First-principles data

trigonal F₁₁H₄Tm₅ in P-3m1 by r2SCAN → pressure coefficient of the highest zone-center phonon frequency 40.19 cm⁻¹ per GPa, mode Grüneisen parameter of the highest-frequency zone-center phonon 1.65, pressure derivative of the highest Raman-active phonon frequency 40.19 cm⁻¹ per GPa, γ_min for Γ-point modes with ω > 50 cm⁻¹ -0.23, hydrostatic bulk modulus 74 GPa, maximum zone-center phonon frequency without the nonanalytic correction 1798 1/cm
trigonal AlAs₂LiSi₇ in P-3m1 by r2SCAN → E_f -0.18 eV per atom
LiZnGe in P-6m2 by r2SCAN → mean atomic volume 16.1 Å3/atom [measured: volume = 16.49 Å³/atom (diffraction)]
orthorhombic Ga₃GeMgN₅ in C222₁, temperature: 300 by HSE06 → BTE-calculated κ_latt in the direction of easiest heat flow at room temperature (DFT-HSE06) 94.10 W m-1 K-1, HSE06-BTE average κ_lat at room temperature with no isotope scattering 93.96 W m-1 K-1, 4-phonon scattering normalised by total scattering for heat-transporting modes at room temperature (phonon Boltzmann equation, HSE06 hybrid DFT) 2.4 %, mean free path above which phonons carry half of the heat at room temperature (Boltzmann transport, HSE06) 327.6 nm, lattice thermal conductivity along the a axis at room temperature from the Boltzmann transport equation with HSE06 72.73 W m-1 K-1, phononic thermal conductivity κph parallel to the crystallographic b axis at room temperature from the BTE at the HSE06 level 92.27 W m-1 K-1
rhombohedral AlCr₃O₁₂Rh in R-3 by r2SCAN+U → net spin moment 0.00 μB per atom
monoclinic Bi₄Ga₄In₈O₂₁(001) in Cm by r2SCAN → surface energy γ 0.56 J m-2
orthorhombic GaPSZn in Pmm2 by r2SCAN → B0 79 GPa
tetragonal AlCTi₂ in P4/nmm by r2SCAN → mean atomic volume 13.5 Å3/atom
Sr2CoTeO6 in P21/c by r2SCAN+U → electron density-of-states effective mass 0.43 m_0, m*_DOS,h 2.65 m_0, minimum interband spacing to the next-higher band over near-edge electron states 0.71 eV, lightest principal electron mass 0.40 m_0, m*e along the heaviest axis 0.46 m_0, absolute CBM offset between spin channels 0.00 eV
BaLa2ZnO5 in I4/mcm by r2SCAN, quasi-harmonic to first order → mean linear thermal expansion coefficient at room temperature from r2SCAN 13.8 ppm/K, average linear thermal expansion coefficient from 300 to 1000 K calculated with r2SCAN 14.8 ppm/K, average Grüneisen parameter at room temperature (r2SCAN) 2.05, isochoric temperature derivative of pressure at room temperature from r2SCAN 4.78 MPa/K
WMoSe4 in P-6m2, carriers: electrons by full matrix elements in PBEsol, on HSE06's bands → full-matrix-element electron mobility 350 cm²/Vs
orthorhombic indium monosulfide by r2SCAN+rVV10 → modulus of rigidity 21.7 GPa, elastic modulus 53.8 GPa
Nd2Cu3Zn3Ge3 in P-62m by r2SCAN, Reuss's bound at 300 K → bulk modulus (Reuss bound) at room temperature calculated with r²SCAN 86.6 GPa
orthorhombic Be₂Te₃Zn in Cmc2₁ by r2SCAN, at 300 K with vibrations → V(300 K) from r2SCAN with phonon contributions 24.75 Å3/atom
Ag4Co4Au3Ir3O14 in R3, temperature: 300, grain: 50 by Boltzmann equation in PET-MAD, on a structure that the potential relaxed and DFT didn't → mean lattice thermal conductivity κL at room temperature (BTE, machine learning potential) 12.14 W m-1 K-1, MLIP-BTE lattice thermal conductivity κL in the best-conducting direction at room temperature 13.52 W m-1 K-1, min. principal κL (300 K, BTE, MLIP) 11.45 W m-1 K-1, ratio of maximum to minimum directional lattice thermal conductivity at room temperature from the Boltzmann transport equation with a machine learning interatomic potential 1.18, κL,avg (300 K, isotopically pure, BTE, MLIP) 12.25 W m-1 K-1, average fractional linewidth Γ/ω at room temperature from the phonon BTE with an ML potential 0.62 %
L21 AuCuZn₂ by G0W0@r2SCAN → hot-electron lifetime at 2 eV (G0W0) 26.8 fs, G0W0 electron inelastic mean free path at 2 eV 31.9 nm, G0W0 electron inelastic mean free path at 5 eV 5.9 nm, inelastic lifetime τ of 2 eV holes in the G0W0 approximation 16.4 fs, hole IMFP at 2 eV (G0W0) 11.7 nm
Rb4Re2O9 in C2/c by r2SCAN0 → computed direct band gap 5.03 eV, theoretical density 5.12 g/cm³, E_compound − E_competing phases -3 meV per atom
OsIrAlSi3 in Aea2 by r2SCAN → E_f -0.63 eV per atom
cubic Pt₃Sb₄Zr₃ in I-43d by r2SCAN's bands fitted to HSE06's (with spin-orbit coupling) → E_CBM − E_VBM of the bands used (HSE06+SOC) 1.03 eV
K3Sr2P in R-3m, spin-orbit: if heavy by linear response in r2SCAN → r2SCAN e-ph coupling parameter λ (incl. SOC correction, if any) 0.18
orthorhombic Mg₆O₈W in Cmmm by HSE06 → computed direct band gap 1.86 eV
monoclinic Cu₂La₂O₅ in C2/c by r2SCAN+U → net spin moment 0.00 μB per atom
PbGe4Si3 in I-42m by r2SCAN+rVV10 → mean atomic volume 23.2 Å3/atom
AgGaTe2 in I-42d, temperature: 300 by r2SCAN+rVV10 → lattice contribution to the thermal conductivity at room temperature, maximized over direction (Boltzmann equation, r2SCAN functional) 1.60 W m-1 K-1, average lattice thermal conductivity κL at room temperature without isotope scattering (Boltzmann transport equation, r2SCAN) 1.59 W m-1 K-1, 4-phonon to total scattering rate ratio for heat-carrying modes (phonon BTE, r2SCAN, 300 K) 27.0 %, phonon mean-free-path at a normalised accumulated thermal conductivity of 0.5 at room temperature (Peierls–Boltzmann equation, r²SCAN) 45.0 nm, a-axis lattice thermal conductivity at room temperature (r2SCAN, phonon BTE) 1.60 W m-1 K-1, b-axis κl at room temperature obtained by solving the BTE with the r²SCAN functional 1.60 W m-1 K-1 [measured: thermal conductivity = 1 W/(m K) (chalcopyrite, 300 K)]
orthorhombic Cl₂F₂Rb₂Sn in Pnma by r2SCAN+rVV10 → modulus of rigidity 7 GPa, elastic modulus 19 GPa
hexagonal CuDySi in P6₃/mmc by r2SCAN → bulk resistivity at room temperature 45.4 μΩ cm
NdHf3F15 in R3m by HSE06 (remark: 4f levels left out) → computed direct band gap 9.28 eV, computed Eg^SOC 9.09 eV
CaScHf4Pt4Cu2Sn5Sb in P3m1 by r2SCAN → net spin moment 0.00 μB per atom
orthorhombic S₂SiZn₂ in Imm2 by r2SCAN → E_f -0.66 eV per atom
orthorhombic O₆PbSn₂ in Pbcn by r2SCAN → E_f -1.55 eV per atom
orthorhombic Ga₉V₄Zn in Cmmm by r2SCAN → mean atomic volume 15.4 Å3/atom
orthorhombic BeSe₃Zn₂(010) in Imm2 by r2SCAN+rVV10 → IP 6.05 eV